Simulation summary

ordered BiSbSe₀.₅Te₂.₅ (space group Cm, No. 8)
functional: DFT-LDA
formation energy: -0.10 eV per atom

Co4NiSi10 (space group C2/m)
functional: PET-OMat-S (machine-learned potential)
formation energy: -0.44 eV per atom

LaHgGa (space group P-6m2, No. 187)
functional: SevenNet-0 (machine-learned potential)
formation energy: -0.57 eV per atom

Sn₃GeSi₃ (space group Cm, No. 8)
functional: DFT-LDA
formation energy: 0.10 eV per atom

Pt3Al (space group Pm-3m)
functional: r2SCAN meta-GGA
remark: doubtful: it includes the strain energy of another functional's geometry
formation energy: -0.72 eV per atom
measured: Pt3Al (P4/mbm): formation enthalpy -280 kJ/mol (quoted from the de Boer 1988 and Pretorius 1991 compilations)

InGa₂NAs₂ (space group P3m1, No. 156)
functional: PET-OMAD-S (machine-learned potential)
formation energy: 0.04 eV per atom

Li2AuBi (space group F-43m)
functional: DFT (PBEsol)
formation energy: -0.46 eV per atom

BaSrNCl (space group R3m, No. 160)
functional: SevenNet-l3i5 (machine-learned potential)
formation energy: -1.40 eV per atom

CdSnSeTe (space group Pmm2)
functional: PBE+D3(BJ)
formation energy: -0.39 eV per atom

TaVSe₅ (space group Pm, No. 6)
functional: DFT (PBE)
formation energy: -0.43 eV per atom

SrNi₂As₂ (space group P4/nmm, No. 129)
functional: optB88-vdW
formation energy: -0.68 eV per atom

W₃P (space group I-42m, No. 121)
functional: DFT (PBEsol)
formation energy: -0.20 eV per atom